Computed values

HSE06 predicts that rhombohedral Cd3ZnSTe3 [R3m, rhombohedral] (biaxially strained by +1.5% in the (11-20) plane) has a lowest optical phonon frequency at Γ (imaginary shown as negative) of 27.48 cm^-1. PBEsol gives cubic AgAlGe [F-43m, cubic] a lowest optical phonon frequency at Γ (imaginary shown as negative) of 116.3 cm^-1. MACE-MPA-0 (machine-learned potential) predicts that orthorhombic potassium nitrite [Amm2, orthorhombic] (remark: doubtful: it relaxed to a cell whose proportions differ from the given one's by over 8%) has a lowest optical phonon frequency at Γ (imaginary shown as negative) of -60.07 cm^-1. r²SCAN predicts that tetragonal BaVNiP2 [I-4m2, tetragonal] (biaxially strained by -0.8% in the (110) plane) has a lowest optical phonon frequency at Γ (imaginary shown as negative) of 85.91 cm^-1. PET-OMAD-S (machine-learned potential) gives tetragonal Ta2W2Mo [I4mm, tetragonal] a lowest optical phonon frequency at Γ (imaginary shown as negative) of 91.54 cm^-1. MACE-MPA-0 (machine-learned potential) predicts that In5N2P2As [R3m] has a lowest optical phonon frequency at Γ (imaginary shown as negative) of 33.87 cm^-1. PET-OMat-S (machine-learned potential) gives trigonal InGa3P3Sb [P3m1, trigonal] (biaxially strained by +0.8% in the (11-20) plane) a lowest optical phonon frequency at Γ (imaginary shown as negative) of 37.97 cm^-1. rVV10 predicts that trigonal AlBiCl6 [P312, trigonal] has a lowest optical phonon frequency at Γ (imaginary shown as negative) of 11.77 cm^-1. r²SCAN predicts that Ca4Po3Te [Pm-3m] (+1.2% biaxial strain in the (001) plane) has a lowest optical phonon frequency at Γ (imaginary shown as negative) of 42.86 cm^-1, a relative permittivity εr (electronic contribution, averaged over directions) of 6.494 and an orientationally averaged refractive index in the long-wavelength limit of 2.548. PBEsol gives BaNiPF [P4/nmm] (+1.6% biaxial strain in the (001) plane) a lowest optical phonon frequency at Γ (imaginary shown as negative) of -57.85 cm^-1. PET-OMat-S (machine-learned potential) gives cubic AlRuPdIn [F-43m, cubic] a lowest optical phonon frequency at Γ (imaginary shown as negative) of 146.1 cm^-1. SevenNet-0 (machine-learned potential) gives cubic barium hexafluorosilicate [Fm-3m, cubic] a lowest optical phonon frequency at Γ (imaginary shown as negative) of -47.14 cm^-1. rVV10 predicts that Lu2S3 [Pnma] (on the lattice of Sb2S3) has a lowest optical phonon frequency at Γ (imaginary shown as negative) of -37.86 cm^-1. LDA gives MgLaAuP2 [P3m1] a lowest optical phonon frequency at Γ (imaginary shown as negative) of 75.04 cm^-1. PBEsol gives tetragonal Sc2AuAg [P4/mmm, tetragonal] a lowest optical phonon frequency at Γ (imaginary shown as negative) of 75.68 cm^-1. LDA predicts that SiBr4 [I-42m] (at 2 GPa) has a lowest optical phonon frequency at Γ (imaginary shown as negative) of 62.25 cm^-1. r²SCAN predicts that orthorhombic Sr2Mg3O5 [Immm, orthorhombic] (under uniaxial strain of +1.6% in the [001] direction) has a lowest optical phonon frequency at Γ (imaginary shown as negative) of -87.99 cm^-1, a relative permittivity εr (electronic contribution, averaged over directions) of 3.438 and an orientationally averaged refractive index in the long-wavelength limit of 1.854. HSE06 gives cubic MgPtCuIn [F-43m, cubic] a lowest optical phonon frequency at Γ (imaginary shown as negative) of 85.62 cm^-1. Measurements on unstrained TeO2 (alpha, tetragonal paratellurite, P41212) find an electronic permittivity of 5.38 (single crystal, along c, 300 K, FT-IR reflectance). Measurements on unstrained TeO2 (phase not stated) find a refractive index of 2.35 (visible). PBEsol gives orthorhombic tellurium dioxide [Fdd2, orthorhombic] ((001)-plane biaxial strain: +3%, cell clamped out of plane) a lowest optical phonon frequency at Γ (imaginary shown as negative) of 130.2 cm^-1, a relative permittivity εr (electronic contribution, averaged over directions) of 4.932 and an orientationally averaged refractive index in the long-wavelength limit of 2.221. PBEsol gives Hg2ZnSeTe2 [Imm2] (-3.6% uniaxial strain along [100]) a lowest optical phonon frequency at Γ (imaginary shown as negative) of 16.39 cm^-1. HSE06 predicts that Cu2ZnSiSSe3 [Cm] (-0.8% biaxial strain in the (001) plane) has a lowest optical phonon frequency at Γ (imaginary shown as negative) of 68.43 cm^-1. LDA predicts that LaH2Br [R-3m] (at 6 GPa) has a lowest optical phonon frequency at Γ (imaginary shown as negative) of 51.30 cm^-1. HSE06 predicts that monoclinic KRbAuBr3F [Pm, monoclinic] has a lowest optical phonon frequency at Γ (imaginary shown as negative) of 42.54 cm^-1. PBEsol gives trigonal In2AlAsSb2 [P3m1, trigonal] (biaxially strained by +2% in the (0001) plane) a lowest optical phonon frequency at Γ (imaginary shown as negative) of 24.53 cm^-1.